Calculated properties

r²SCAN run on orthorhombic Ca4AuCd3 in Pmm2 finished: computed band gap = 0.0 eV
HSE06 run on rhombohedral Li3SrMnN3 in R-3 finished: computed band gap = 2.7 eV [measured: band gap 1.11 eV (powder, diffuse reflectance)]
HSE06 run on triclinic Ba17CdCr12S36 in P1 finished: computed band gap = 1.6 eV
HSE06 run on tetragonal CuInSnSe4 in I-4 finished: computed band gap = 1.3 eV [measured: CuInSnSe4 (tetragonal): band gap 0.71 eV]
r²SCAN run on orthorhombic Ag5TlIn7 in Imm2 finished: computed band gap = 0.0 eV
HSE06 run on hexagonal Y4MgN3 in P6_3/mmc finished: computed band gap = 0.0 eV
DD-r2SCANH with spin-orbit coupling run on Sr2Sb2O7 in Imma finished: computed band gap = 4.6 eV [measured: band gap 4.0 eV (weberite)]
HSE06 with spin-orbit coupling run on monoclinic Ca3Al2N4 in C2/c finished: computed band gap = 3.8 eV
HSE06 run on triclinic Bi7TiV8O32 in P1 finished: computed band gap = 1.7 eV
r²SCAN run on hexagonal Sc2NiSi3 in P6/mmm finished: computed band gap = 0.0 eV
an optimally tuned hybrid with spin-orbit coupling run on AgCuCdSiS4 in I-4 finished: computed band gap = 2.5 eV
an optimally tuned hybrid with spin-orbit coupling run on orthorhombic Cu2MgSiSeS3 in Pmn2_1 finished: computed band gap = 3.1 eV